DFT results

BaCd2O3 (space group Cmmm), at 2 GPa by PBEsol → a 4.482 Å, lattice parameter b 12.78 Å, unit-cell edge length c 3.565 Å, density ρ 6.672 g/cm³, average nearest-neighbor distance 2.246 Å, d_avg (O site to first-shell neighbours) 2.193 Å
Ca2TiFeO6 (space group P4/mmm, No. 123) by PET-OMat-S (machine-learned potential) → compression modulus 160 GPa
Hf2TiMoSi4 (space group Pmmm) by PBE → mean atomic volume 16.0 Å³/atom
LiMo3S6 (space group P-3m1, No. 164) by LAK → density of states within about 0.2 eV of the Fermi energy 0.523 states/eV per atom
BaFCl (space group P4/nmm, No. 129), (001) plane strained biaxially by +0.75% by PBEsol → mean atomic volume 22.6 Å³/atom [expt.: unstrained BaFCl (P4/nmm): volume 23.56 Å³/atom (diffraction)]
Hf2NbTiO8 (space group P-42m, No. 111), +1.6% uniaxial deformation along [001], cell otherwise fixed by PBE → calculated VBM–CBM gap 0.00 eV
Mn3FeSi4 (space group R3, No. 146), uniaxial strain ε = +2% along [0001] by PBE → mean atomic volume 11.5 Å³/atom
RuCo2Ni (space group P3m1) by r2SCAN → density of states within about 0.2 eV of the Fermi energy 1.031 states/eV per atom, mean Fermi velocity ⟨vF⟩ 2.916 10⁵ m/s, spin polarization near the Fermi level -27.38 %, maximum atom-resolved spin moment 1.982 Bohr magnetons
FeCoPd (space group I4mm, No. 107) by MACE-MPA-0 (machine-learned potential) (remark: doubtful: it relaxed to a cell whose proportions differ from the given one's by over 8%) → mean atomic volume 13.0 Å³/atom
TaMo3S5Se3 (space group P3m1), +2% biaxial strain in the (0001) plane by LDA → magnetic moment 0.00 Bohr magnetons per atom
SnGeC14 (space group P-4m2), at 4 GPa by GFN1-xTB (tight binding) → mean atomic volume 7.2 Å³/atom
AuCu3OS (space group R3m, No. 160) by MACE-MPA-0 (machine-learned potential) (remark: doubtful: it relaxed to a cell whose proportions differ from the given one's by over 8%; without LO-TO splitting) → highest Γ-point phonon frequency 462 cm-1
NaCuTiN2 (space group P-4m2, No. 115) by PBEsol → mean atomic volume 13.8 Å³/atom
ordered Sn0.5Ge0.5O2 (space group Cmmm, No. 65), (001) plane strained biaxially by +3% by rev-vdW-DF2 → E(ε) − E(0) 16.38 meV/atom, mean biaxial stress (tension positive) 7.258 GPa
MgSiV2O8 (space group Amm2, No. 38) by PBE (remark: doubtful) → electron band mass 2.05 m_0
HgSO4 (space group F-43m, No. 216) by PBE+SOC (remark: doubtful) → hole effective mass mh* harmonically averaged over directions 8.890 m_0
InGa3N3As (space group P3m1, No. 156) by PET-OMAD-S (machine-learned potential) → ΔEf -0.17 eV per atom
ordered Sc0.5In0.5N (space group P-6m2, No. 187), uniaxial strain ε = +3.6% along [0001] by PBE → mean atomic volume 14.6 Å³/atom
ScGa3Al4N8 (space group Cm) by r2SCAN → density ρ 4.368 g/cm³, average nearest-neighbor distance 1.910 Å, a 21.17 Å, lattice parameter b 3.183 Å, unit-cell edge length c 5.542 Å, ∠(a, c) of the conventional cell 105.2 degrees
cubic SrTiO3 (space group Pm-3m, No. 221), uniaxial strain ε = +2% along [001] by vdW-DF (remark: without LO-TO splitting) → highest Γ-point phonon frequency 500 cm-1 [expt.: unstrained SrTiO3 (cubic perovskite, Pm-3m): highest zone-centre phonon 546 cm⁻¹ (earlier experimental reports)]
ordered Zn0.5Cd0.5Ga2O4 (space group F-43m, No. 216), (001) plane strained biaxially by -1.5% by PBEsol → density ρ 6.383 g/cm³, average nearest-neighbor distance 1.993 Å, min. Zn–1NN distance 2.008 Å, longest Zn bond length in the first coordination shell 2.008 Å, (001) out-of-plane strain 1.997 %
Au3Cu5O4 (space group C2, No. 5) by PBEsol → d_avg (Au site to first-shell neighbours) 2.182 Å
Ru3Cu (space group P-6m2, No. 187) by PBEsol → minimum optical phonon frequency ω_min at the Γ point (imaginary modes negative) 104.0 cm-1
Ni7Ge2Si2 (space group P3m1, No. 156), pressure: 8 GPa by PBEsol → a 3.842 Å, unit-cell edge length c 9.632 Å, density ρ 8.256 g/cm³, average nearest-neighbor distance 2.278 Å, min. Ge–1NN distance 2.219 Å, longest Ge bond length in the first coordination shell 2.645 Å